Q: What does r2SCAN+rVV10 give for Zn4Sb2Te3 (No. 17)?
A: The calculated direct band gap is 1.45 eV.

Task: estimate the HSE06+D3, of the electrons alone, at long wavelengths result for Sb2OSeS (C2/m).
Answer: birefringence 0.582 and index of refraction (n) 3.115

Q: What does r²SCAN give for the (211) surface plane of cubic Hf3N4 (No. 220) (remark: may be polar)?
A: The surface energy is 2.21 J m⁻².

Task: estimate the r²SCAN result for scheelite-type ZnCaF4.
Answer: average volume per atom 12.7 Å3/atom
Experimentally, it has a volume of 13.00 Å³/atom (diffraction).

Task: estimate the r2SCAN's bands fitted to HSE06's (with spin-orbit coupling) result for MoWTe4 (No. 8) (temperature: 600, bands: hse06, carriers: holes, doping: 19).
Answer: E_g of the adopted band structure in HSE06 with spin-orbit interaction 1.12 eV

Task: estimate the Boltzmann equation in PET-MAD, on a structure that the potential relaxed and DFT didn't result for Ru2YSb (No. 225) (temperature: 300).
Answer: mean frequency-normalised phonon linewidth at 300 K from MLIP-based Boltzmann transport 0.49 %, off-diagonal share of the lattice thermal conductivity at 300 K in an MLIP-based BTE calculation 0.94 %, relative weight of the four-phonon channel in the scattering of phonons that carry heat, from MLIP-based Boltzmann transport at 300 K 12.9 % and Λ_50 at 300 K (phonon BTE, MLIP) 21.9 nm

Task: estimate the r²SCAN result for Al4NiMgTl2F18 (No. 2) (remark: the magnetic order is undecided).
Answer: maximum local magnetic moment 1.73 μB, saturation magnetization 0.07 T and min(E_non-FM) − E_FM 0.0 meV per magnetic atom

Q: What does GGA-PBEsol give for K3Mn2O8 (R-3m)?
A: The average volume per atom is 15.3 Å3/atom.